[PBEsol+D3(BJ)] chalcopyrite BeSnAs2(110), 4.0 Å film: ionization potential = 5.18 eV
[r2SCAN+D3(BJ)] δ-GaSe, nanosheet, 2 layers: ionization potential = 5.71 eV [experiment: GaSe (phase not stated): ionisation energy 5.4 eV]
[DFT-PBE] HfZr2Nb3N6 (Pm, No. 6), neutral interstitial H atom, 24-atom cell, from the pure elements (remark: doubtful: it includes the strain energy of another functional's geometry): energy of formation = 0.62 eV
[DFT-r2SCAN] In2GaAsSb2 (P3m1), Te substituting for Sb (next to 1 Ga and 3 In), 1 in 8: unit-cell edge length a = 4.458 angstrom, unit-cell parameter c = 10.91 angstrom, avg. dopant–NN distance (4 neighbors) = 2.867 angstrom, change in average atomic volume = 1.211 %
[DFT (LDA)] rocksalt SrS(001), 11.8 Å film: electron affinity χ = 2.50 eV
[PET-OMat-S (machine-learned potential)] Pb4CdSnTe6 (P-3m1, No. 164), In substitutional on Pb (site 2 of 2), 1 in 12: substitutional energy = 0.28 eV
[HSE06@PBE] AgBi2S3Br (P21/m), (010) surface, 4.0 Å film: theoretical band gap Eg = 2.38 eV
[DFT-r2SCAN] LaY3N4 (Pm-3m, No. 221): ΔE_mix vs. Fm-3m LaN and Fm-3m YN = 76.31 meV atom⁻¹
[PBE+U] MnCoF4, (100) film, about 10 Å thick ({110} on the underlying tetragonal axes), with Cl for the outermost F: electron affinity χ = 4.50 eV
[DFT-PBE] TiGe2O6 (C2), (001) surface, 5.9 Å film: mean NN distance = 1.715 angstrom, slab thickness between the outermost nuclei = 4.663 angstrom, minimum nearest-neighbour distance = 1.646 angstrom
[MACE-MPA-0+D3(BJ) (machine-learned potential)] HfSnO4 (P-3m1, No. 164), P substitutional on O (next to 3 Sn), 1 in 16: substitutional energy = 4.70 eV
[DFT-PBEsol] NbSbF(11-20) (R3m, No. 160), 4.6 Å film: work function φ = 3.79 eV
[DFT (LDA)] SnGeSe4 (P2/m), sheet, 2 layers (remark: doubtful): work function φ = 5.86 eV
[PET-MAD-S 1.6 (machine-learned potential)] Mo3WSi8 (Immm): enthalpy of formation = -0.43 eV/atom
[HSEsol] BiSb(11-20) (R3m, No. 160), 6.7 Å film (remark: doubtful: the step to a band edge, which was taken from another method's bands, may not hold here): theoretical band gap Eg = 0.49 eV
[DFT-PBE] ZnWO4(001) (P2/c, No. 13), 7.5 Å film: electron affinity χ = 4.77 eV
[LAK] alpha-GeSe, nanosheet, 3 layers: electron affinity χ = 3.46 eV [experiment: GeSe (Pnma): electron affinity 4.27 eV (ionisation energy less the band gap)]
[DFT-PBEsol] Ga6NP2As3 (Cm, No. 8), neutral Ga vacancy (site 2 of 6), 36-atom cell, from the pure elements (remark: doubtful: it includes the strain energy of another functional's geometry): energy of formation = 3.76 eV
[DFT-HSE06] tetragonal scheelite BiVO4 (I4_1/a, No. 88), Hf substitutional on Bi, 1 in 4 (remark: doubtful): theoretical widest DOS gap near the Fermi level EF = 1.841 eV
[DFT-PBE] CuCrS2(11-20) (R3m, No. 160), 7.0 Å film: surface formation energy = 0.59 J m⁻²
[DFT-PBEsol] SrCdAs2O7 (P-1, No. 2): enthalpy of formation = -1.74 eV/atom
[DFT-PBE] Hf2Zr2WC5 (R-3m), N substituting for C (next to 6 Zr), 20% N: unit-cell edge length a = 3.250 angstrom, unit-cell parameter c = 39.61 angstrom, avg. dopant–NN distance (6 neighbors) = 2.325 angstrom, change in average atomic volume = -1.410 %
[DFT-PBE] SnGeO4 (Cmmm), (010) surface, 10.0 Å film: mean NN distance = 1.956 angstrom, slab thickness between the outermost nuclei = 9.119 angstrom, minimum nearest-neighbour distance = 1.869 angstrom
[DFT-PBEsol] LaIrP (I41md), (110) surface, 5.8 Å film: DOS within ~0.2 eV of EF = 0.484 states/eV per atom